Computed values

Q: What does HSE06 hybrid DFT give for hexagonal Sr3SeTe2 (P-6m2, no. 187)?
A: The calculated minimum vertical band gap is 3.345 eV.

Q: What does r2SCAN meta-GGA give for trigonal Ga2ScYO6 (P-3m1, no. 164) ((10-10) plane strained biaxially by +3%, remaining dimensions unchanged)?
A: The calculated minimum vertical band gap is 3.110 eV.

Task: estimate the HSE06 hybrid DFT result for an isolated sheet of In2SeS (biaxially strained in plane by -1.2%).
Answer: calculated minimum vertical band gap 2.880 eV

Task: estimate the DFT-LDA result for Ga2SeS (Pmn21).
Answer: calculated minimum vertical band gap 1.665 eV

Task: estimate the HSE06@PBE result for cubic PbZrO3 (Pm-3m).
Answer: calculated minimum vertical band gap 3.478 eV

Q: What does RPBE give for hexagonal SiSn (P63mc, no. 186)?
A: The calculated minimum vertical band gap is 0.278 eV.

Q: What does WC give for an isolated sheet of germanium monotelluride?
A: The calculated minimum vertical band gap is 0.909 eV.

Q: What does HSE06@PBE give for monoclinic Al3GaIn2P6 (Cm, no. 8) (-1% strain applied along the [010] axis)?
A: The calculated minimum vertical band gap is 2.265 eV.

Q: What does B3LYP give for trigonal Al2YScO6 (P-3m1, no. 164) ((11-20)-plane biaxial strain: +1.6%)?
A: The calculated minimum vertical band gap is 6.332 eV.

Experimentally, Ga0.5In0.5As (alloy, F-43m) has a band gap of 0.75 eV.
Task: estimate the HSEsol result for CuAu-I ordered GaInAs2.
Answer: calculated minimum vertical band gap 0.292 eV

In experiments on unstrained GaS (P63/mmc), the smallest direct gap is 2.92 eV (modulated reflectance at room temperature).
Task: estimate the DFT-LDA result for β-GaS (P63/mmc) (-2.25% biaxial strain in the (0001) plane).
Answer: calculated minimum vertical band gap 1.953 eV

Task: estimate the HSE06@PBE result for tetragonal C5HfN8 (I-4, no. 82).
Answer: calculated minimum vertical band gap 2.567 eV

Task: estimate the PBE+D3 result for Ga5As4Sb (Cm) (+3% uniaxial strain along [010]).
Answer: calculated minimum vertical band gap 0.232 eV

When SrSe (Fm-3m) is measured, the smallest direct gap is 4.47 eV (NaCl type, single crystal, 2 K, direct gap at X point).
Q: What does GW (G₀W₀@PBE) give for cubic strontium selenide (Fm-3m, no. 225)?
A: The calculated minimum vertical band gap is 4.024 eV.

Task: estimate the PBE+D3 result for monoclinic ZnMgSi2N4 (Pc, no. 7) ((001)-plane biaxial strain: -1%).
Answer: calculated minimum vertical band gap 4.095 eV

Q: What does HSE06@PBE give for rhombohedral HgPbTe2 (R3m, no. 160) ((0001) plane strained biaxially by +3.6%, remaining dimensions unchanged)?
A: The calculated minimum vertical band gap is 0.867 eV.